manganese sulphate (MnSO4) in Cmcm, +0.75% equibiaxial strain in (100) by LDA => directionally averaged hole effective mass (harmonic mean) 1.232 m_e, maximum site-projected spin moment 4.831 μB; vs lab value: unstrained MnSO4 (Cmcm): ordered moment 4.8 μB (for Mn, 4.2 K, neutron powder diffraction)
Au4In7Sb in Amm2, under 4 GPa pressure by PET-OMAD-S (machine-learned potential) => V/N 22.4 Å^3/atom
ordered In0.75Al0.25N in Pm, +1.5% equibiaxial strain in (100) by optB88-vdW => directionally averaged hole effective mass (harmonic mean) 0.183 m_e
PtHg2 in P4/mmm, -1.5% uniaxial strain along [110] by PBEsol => near-Fermi-level density of states (DOS, window half-width ≈ 0.2 eV) 0.332 states/eV per atom, E_strained − E_unstrained 0.404 meV atom⁻¹, uniaxial stress (+ tensile, − compressive) -0.464 GPa